## zinc blende aluminium nitride
r²SCAN results
V/N: 10 Å³/atom
measured: AlN (P63mc): volume 10.43 Å³/atom (diffraction)

## Sb8Te9 in R-3m, +2% uniaxial strain along [11-20], other dimensions held
PBE+D3(BJ) results
mean nearest-neighbor separation: 3.022 Å
shortest bond length from Te to its first coordination sphere: 3.002 Å
distance from tellurium to the furthest atom in its first coordination sphere: 3.180 Å

## tetragonal Sr2HfZrO6 in No. 123, pressure: 8 GPa
GLLB-SC results
calculated bandgap energy: 6.7 eV

## tetragonal CdSnSTe in No. 123
PET-OMat-S (machine-learned potential) results
G_VRH: 23.10 GPa
VRH Young's modulus: 59.70 GPa
elastic stiffness constant C11: 68.94 GPa
elastic stiffness constant C12: 43.26 GPa
elastic stiffness constant C13: 21.32 GPa
elastic stiffness constant C33: 124.8 GPa

## trigonal MnFeNi in No. 156, -0.75% [0001] uniaxial strain
GGA-PBEsol results
N(E) within ~0.2 eV of EF: 1.259 states/eV per atom
⟨vF⟩: 2.822 10⁵ m/s
total energy per atom referenced to zero strain: 1.021 meV atom⁻¹
uniaxial normal stress (compression negative): -3.917 GPa

## MnFe3 in P2/m
GGA-PBE results
V/N: 11 Å³/atom

## wurtzite GaAs in P63mc
GGA-PBEsol results
elastic stiffness constant C33: 155.1 GPa
elastic stiffness constant C44: 34.56 GPa
Voigt-Reuss-Hill Poisson ratio ν_VRH: 0.245
empirically estimated Vickers hardness: 6.459 GPa
longitudinal wave speed cL in a polycrystal: 4.891 km s⁻¹
polycrystalline transverse sound velocity: 2.841 km s⁻¹
measured: GaAs (F-43m): Knoop hardness 731 kgf/mm² (298 K), longitudinal speed of sound 5.15 km/s (acoustic velocity for backward Brillouin scattering), transverse speed of sound 3.35 km/s (single crystal, 300 K, piezoelectrically active shear mode); GaAs (sphalerite, F-43m): Poisson's ratio 0.29

## cubic TiGe2TaO6 in No. 225, pressure: 4 GPa
SevenNet-l3i5 (machine-learned potential) results
V/N: 12 Å³/atom

## cubic BaMoO3 in No. 221, pressure: 20 GPa
GGA-PBE results
V/N: 12 Å³/atom

## tetragonal LiAg6Cd in No. 123
AM05 results
lowest optical-branch frequency at the BZ center (negative for an imaginary mode): 85.61 cm-1

## tetragonal La2RuAlO6 in No. 123
GGA-PBE results
elastic stiffness constant C33: 375.2 GPa
elastic stiffness constant C44: 51.94 GPa
Voigt-Reuss-Hill Poisson ratio ν_VRH: 0.330
longitudinal wave speed cL in a polycrystal: 6.423 km s⁻¹
polycrystalline transverse sound velocity: 3.235 km s⁻¹
Debye temperature from elastic constants: 474.6 K

## orthorhombic GaB2N3 in No. 44, (001) plane strained biaxially by -1.6%
GGA-PBEsol results
remark: without LO-TO splitting
ω_max(Γ): 990 cm-1

## monoclinic Nb6C5 in C2/m, -1.2% biaxial strain in the (001) plane
SevenNet-l3i5 (machine-learned potential) results
V/N: 12 Å³/atom
measured: unstrained Nb6C5 (C2/m): volume 12.00 Å³/atom (diffraction)

## rhombohedral InScSe3 in No. 167
SevenNet-l3i5 (machine-learned potential) results
G_VRH: 18.33 GPa
VRH Young's modulus: 48.59 GPa
elastic stiffness constant C11: 89.07 GPa
elastic stiffness constant C12: 43.21 GPa
elastic stiffness constant C13: 32.35 GPa
elastic stiffness constant C33: 48.95 GPa

## orthorhombic Sc4Al3N7 in No. 71, (001) plane strained biaxially by -2.4%
GGA-PBEsol results
distance from aluminum to the furthest atom in its first coordination sphere: 2.132 Å
strain perpendicular to the (001) plane: 1.119 %

## L21 CrCo2Al, (111) plane strained biaxially by +0.5%
GGA-PBEsol results
V/N: 11 Å³/atom